| Crystal | Space group | Case | measured | Functional | Result |
|---|---|---|---|---|---|
| LiAuS | Fddd | - | a = 8.925, b = 8.969, c = 11.206 Å (153 K, diffraction, on the paper's own axes) | GGA-PBE | lattice constant a 9.014 Å; lattice constant b 9.147 Å; lattice constant c 11.30 Å |
| nevskite (BiSe) | - | S substituting for Se (site 2 of 3), with 16.7% sulfur | - | PBE+D3(BJ) | lattice constant a 4.196 Å; lattice constant c 22.60 Å; mean distance from the doped site to its 6 nearest neighbours 2.982 Å; change in volume per atom -1.475 % |
| Li3Ag5 | P3m1 | - | - | GGA-PBE | lattice constant a 2.943 Å; lattice constant c 18.58 Å |
| petříčekite (CuSe$_2$) | - | - | a = 5.103, b = 6.292, c = 3.812 Å (diffraction, on the paper's own axes) | GGA-PBE | lattice constant a 5.061 Å; lattice constant b 6.227 Å; lattice constant c 3.814 Å; density 6.121 g/cm³; mean distance to the nearest neighbour 2.442 Å; shortest distance between two atoms 2.374 Å |